Calculations on α-silver antimony sulfide [C2/c] (C2/c before relaxation) with PBE0 yield a calculated smallest direct gap of 2.966 eV. Experimentally, AgSbS2 (C2/c) has a band gap of 1.7 eV (miargyrite).
With HSE06+D3, we obtain for C10H8N2S2 [P2_1/c] (at a pressure of 2 GPa) a calculated smallest direct gap of 3.776 eV and a reciprocal of the direction-averaged inverse hole effective mass of 1.077 mₑ.
With HSE06, we obtain for yttrium gallium nitride (Y5Ga3N8) [C222] a calculated smallest direct gap of 2.186 eV, a reciprocal of the direction-averaged inverse hole effective mass of 0.454 mₑ and a median photon energy hν for optical transitions of 6.501 eV.
With PBEsol, we obtain for zinc blende aluminum nitride (at a pressure of 6 GPa) a calculated smallest direct gap of 4.276 eV. As measured, AlN (F-43m) has a smallest direct gap of 5.93 eV (film, spectroscopic ellipsometry).
Calculations on C7H11NO4 [P2_1] (at a pressure of 1 GPa) with DD-r2SCANH yield a calculated smallest direct gap of 8.438 eV.
Calculations on potassium uranate (K2UO4) [I4/mmm] (ε_biax = +1% in the (100) plane) with HSE06 yield a calculated smallest direct gap of 4.086 eV.
With LDA, we obtain for GeAsSe [Pnna] (+3% uniaxial strain along [100]) a calculated smallest direct gap of 1.348 eV.
With revM11, we obtain for YS2 [C2/m] (on the lattice of LuS2) a calculated smallest direct gap of 7.948 eV.
With r2SCAN, we obtain for ordered In0.75Al0.25P0.75As0.25 [Pm] (lattice parameters set to In3AlP3Sb values) a calculated smallest direct gap of 0.844 eV.
Calculations on Al4Se4BrClI2 [P1] with B3LYP yield a calculated smallest direct gap of 3.322 eV.
Calculations on La6BiSbS6 [Cm] with HSE06 yield a calculated smallest direct gap of 1.567 eV.
Calculations on In3BP4 [Amm2] with PBEsol (remark: doubtful: the gap is so narrow that the bands may be crossed or inverted) yield a calculated smallest direct gap of 0.073 eV.
With HSE06, we obtain for GeSb2SeTe3 [Pm] a calculated smallest direct gap of 0.580 eV.
Calculations on carbon dioxide (CO2) [P2_1/c] with DD-PBE0 yield a calculated smallest direct gap of 9.859 eV.
Calculations on 10H-silicon carbide [P3m1] with HSE06 yield a calculated smallest direct gap of 4.165 eV. As measured, SiC (cubic, F-43m) has a smallest direct gap of 6.0 eV (300 K).
Calculations on ordered BiSbS0.5Te2.5 [P2/m] with B1WC yield a calculated smallest direct gap of 0.627 eV.